r2SCAN+rVV10 gives AlBAs2 in Amm2 a density of states within about 0.4 eV of the Fermi energy of 0.283 states/eV per atom.
DFT-PBE gives CoAl in #166 (spins antiparallel between neighbouring (101̄1) planes) a density of states within about 0.4 eV of the Fermi energy of 1.057 states/eV per atom and a largest atomic spin magnetic moment of 0.001 Bohr magnetons.
DFT-PBE gives GeFe2O4 in Fd-3m (spins ferromagnetic) a density of states within about 0.4 eV of the Fermi energy of 0.483 states/eV per atom, a spin polarization near the Fermi level of -97.88 % and a largest atomic spin magnetic moment of 3.731 Bohr magnetons. Experimentally, GeFe2O4 (Fd-3m) has an ordered moment of 3 μB (for Fe, give or take 0.1, in a non-coplanar order with six propagation vectors, by neutron diffraction, on a single crystal).
DFT-PBEsol predicts that RhTi₅Al₆ in #123 has a density of states within about 0.4 eV of the Fermi energy of 0.787 states/eV per atom.
DFT (LDA) predicts that CuIn2Al3O8 in Cm has a density of states within about 0.4 eV of the Fermi energy of 0.101 states/eV per atom.
DFT-PBEsol predicts that WTi₃S₃Se₅ in #6 (biaxial ε_∥ = +2.25%, (001) plane) has a density of states within about 0.4 eV of the Fermi energy of 0.529 states/eV per atom.
BLYP predicts that Hf3Ti5N8 in Pmmm has a density of states within about 0.4 eV of the Fermi energy of 0.434 states/eV per atom.
DFT (LDA) gives Nb₃Si₃C₅ in #8 a density of states within about 0.4 eV of the Fermi energy of 0.194 states/eV per atom.
PBE+rVV10L gives Ge₃Si₂C in #8 (sheared by +4.5% between the [001] and [010] axes) (remark: doubtful: the cells may differ in a second way, such as a distortion that only some of them made, so their differences needn't come from the stated change) a density of states within about 0.4 eV of the Fermi energy of 0.102 states/eV per atom.
DFT-PBE predicts that BaHfNi₄Al₆ in #191 (biaxial ε_∥ = +2.4%, (0001) plane) has a density of states within about 0.4 eV of the Fermi energy of 0.641 states/eV per atom.
DFT-PBE predicts that Cu₃Te₂Se in #187 has a density of states within about 0.4 eV of the Fermi energy of 0.419 states/eV per atom.
LDA+SOC predicts that VWGe₄ in #26 has a density of states within about 0.4 eV of the Fermi energy of 0.417 states/eV per atom.
DFT (LDA) gives Co₃Ni₂Si₁₀ in #12 a density of states within about 0.4 eV of the Fermi energy of 0.205 states/eV per atom, a G_H of 85.35 GPa and an aggregate Young's modulus Y (VRH) of 223.6 GPa.
PW91 gives WTi2VO8 in C2/m (+0.5% biaxial strain in the (010) plane) a density of states within about 0.4 eV of the Fermi energy of 0.501 states/eV per atom, a spin polarization near the Fermi level of 45.07 % and a largest atomic spin magnetic moment of 1.753 Bohr magnetons.
PBE+D3(BJ) predicts that Nb₂Re₂Se₇Te in #6 (biaxial ε_∥ = +3%, (001) plane) has a density of states within about 0.4 eV of the Fermi energy of 0.591 states/eV per atom, an energy relative to the unstrained structure of 20.24 meV/atom and an average in-plane stress (tensile positive) of 4.987 GPa.
GFN1-xTB (tight binding) predicts that WMo₂ReS₈ in #187 (biaxial ε_∥ = +2.4%, (0001) plane) (remark: doubtful: it relaxed to a cell whose proportions differ from the given one's by over 8%) has a density of states within about 0.4 eV of the Fermi energy of 0.201 states/eV per atom, an energy relative to the unstrained structure of 12.19 meV/atom and an average in-plane stress (tensile positive) of 4.518 GPa.